We ran r2SCAN, of the electrons alone on RbLiSe (P4/nmm) and found that its refraction index is 1.945 and its optical anisotropy Δn is 0.047. In the lab, GaSe (P63/mmc) shows a volume of 24.13 Å³/atom (diffraction). We ran r2SCAN+D4 on GaSe (P3m1) and found that its volume per atom is 24.7 Å3/atom. We ran GGA-PBEsol on LiMg2Ga2 (P4/m) (wavelength: 250, thickness: 10) and found that its b* is -2, its C*ab is 2, its solar absorptance of a flat surface is 20 %, its T_vis (daylight, 10 nm thick film) is 18 %, its spectral bandwidth of optical hyperbolicity is 0.00 eV and its reflectance contrast between polarisations at 250 nm is 1 points. We ran GGA-PBEsol on Na₃Ir₄As₄ (I4̄3m) and found that its resistivity of a square wire of width 8 nm at 300 K is 76.4 μΩ-cm. In the lab, TlF (Pbcm) shows a formation enthalpy of -327 kJ/mol (orthorhombic, 298 K). When TlF (Pbcm) is calculated with r2SCAN+rVV10, the formation energy from the elements is -1.89 eV/atom. When TaSeS₃ (P1̄) is calculated with r2SCAN+rVV10, the net spin moment is 0.00 Bohr magnetons per atom. We ran r²SCAN on BaLa₂S₄ (I4̄2d) and found that its optical dielectric constant is 6.51, its minimum optical vibrational frequency is 70 cm-1 and its max. Gamma-point phonon frequency (incl. LO/TO splitting) is 300 cm-1. When LaCuZnAs₂ (P3m1) is calculated with r2SCAN+rVV10, the volume per atom is 20.9 Å3/atom. When InAl₄Sb₅ (Imm2) is calculated with r2SCAN+rVV10, the volume per atom is 30.2 Å3/atom. When Al₂VO₄(PO₄) (C2) is calculated with r²SCAN, the volume per atom is 16.2 Å3/atom. When Pt₃Ga₅Si (P3m1) is calculated with r²SCAN, the formation energy from the elements is -0.60 eV/atom. When Y3GaC (Pm-3m) is calculated with r²SCAN, the spectral bandwidth of optical hyperbolicity is 0.00 eV, the C*ab is 8, the lightness L* is 73, the CIELAB a* is 3, the b* is -7 and the solar absorptance of a flat surface is 54 %. We ran r2SCAN, static, by perturbation theory on Cs₂Se₃ (Imm2) and found that its powder average of the second-order non-linear coefficient d at zero frequency is 42.49 pm/V and its static SHG d_max (parallel polarizations) is 99.50 pm/V. When BaPtSi (P2₁3) is calculated with r2SCAN, from the optical spectrum, the ωp,intra is 2.46 eV. When phenacite-type Li₂WO₄ is calculated with r²SCAN, the optical dielectric constant is 2.70, the minimum optical vibrational frequency is 46 cm-1, the max. Gamma-point phonon frequency (incl. LO/TO splitting) is 958 cm-1 and the dielectric factor 1/ε∞ − 1/ε0 in the Fröhlich coupling is 0.169. When Na₄AlGe (P3̄m1) is calculated with r²SCAN, the formation energy from the elements is -0.06 eV/atom. When Ra₂Pb(BO₃)₂ (C2/m) is calculated with r²SCAN, the hole effective mass in the heaviest direction is 16.15 m0, the vertical energy spacing from the valence band edge to the next band below is 1.04 eV, the smallest splitting between the lowest and next conduction bands near the conduction band minimum is 0.79 eV and the minimum splitting between the top two valence bands near the VBM is 0.87 eV. We ran GGA-PBE on Bi₂CdS₄ (Fd3̄m) and found that its formation energy from the elements is -0.43 eV/atom. We ran HSE on AuCrS4 (P2/m) and found that its net spin moment is 0.00 Bohr magnetons per atom. We ran r2SCAN+D4 on LiCuWSe₄ (I222) and found that its computed band gap Eg is 1.18 eV. We ran an optimally tuned hybrid (PBE-based, with a spin-orbit correction) on SrBiAlO₄ (Cm) and found that its computed band gap indirectness (E_dir − Eg) from the optimally tuned hybrid is 0.11 eV. When ScOI (P4/nmm) is calculated with HSE06 with spin-orbit coupling, the HSE06 direct–fundamental gap difference including SOC is 0.41 eV and the spin–orbit lowering of the HSE06 gap Eg is 0.05 eV. When Be2BrF3 (C2) is calculated with r²SCAN, the computed smallest direct band-gap energy Eg,dir is 6.36 eV. When CsBrF₄ (Immm) is calculated with HSE, the computed smallest direct band-gap energy Eg,dir is 5.08 eV.